Within r2SCAN, zinc cadmium tin oxide (ZnCdSn₃O₈) (space group Cm) (+0.5% uniaxial deformation along [010]) is found to have a maximum first-shell bond length around tin of 2.115 Å and a ⟨ε⊥⟩ of -0.138 %.

the Sr-Pd-Ag compound SrPdAg₄ (space group F-43m) was studied in HSE06, where its bulk modulus B equals 68 GPa.

AcGaF6 (space group R-3m) was studied in PBEsol (remark: without LO-TO splitting), where its highest Γ-point phonon frequency equals 570 1/cm.

Zn₃CdSe₃Te (space group R3m) was studied in r2SCAN, where its heat of formation equals -0.73 eV per atom.

Within r2SCAN+rVV10, gamma′-Ni₃Ti is found to have an average DOS within approximately ±0.2 eV of the Fermi level of 0.402 states/eV per atom and an avg. Fermi velocity vF of 2.151 10⁵ m/s.

Within PET-MAD-S 1.6 (machine-learned potential), Cs3KAu2AsP (space group Pm) is found to have a heat of formation of -0.58 eV per atom.

Al₄NP₂As (space group Cm) was studied in r2SCAN (remark: without LO-TO splitting), where its highest Γ-point phonon frequency equals 638 1/cm.

Hg₂CdSeTe₂ (space group P3m1) was studied in r2SCAN+D3(BJ), where its heat of formation equals -0.30 eV per atom.

Experiment gives SiC (24-layer polytype, R3m) a volume of 10.37 Å³/atom (diffraction). Within rev-vdW-DF2, SiC (space group Cmmm) is found to have a volume of 14.6 Å3/atom.

scandium gallium oxide (Sc₃GaO) (space group Pm-3m) was studied in HSE06, where its volume equals 16.3 Å3/atom.

the Pt-Pd compound PtPd₂ (space group Cmcm) (-4.5% uniaxial deformation along [001]) was studied in rev-vdW-DF2, where its average DOS within approximately ±0.2 eV of the Fermi level equals 1.864 states/eV per atom, its strain energy equals 7.452 meV per atom and its axial stress under uniaxial loading (tensile positive) equals -3.390 GPa.

Within MACE-MPA-0 (machine-learned potential), Mg2Y2Cu2As3P (space group Cm) is found to have a VRH shear modulus G of 35.44 GPa, an E_VRH of 89.27 GPa, a Γ-point frequency of the computational cell's topmost phonon branch of 315.1 1/cm, a mixing energy relative to MgYCuP₂ and MgYCuAs₂ in the P3m1 structure of 6.885 meV per atom, a Hill-averaged Poisson ratio of 0.259 and a polycrystalline longitudinal sound velocity of 4.696 km s⁻¹.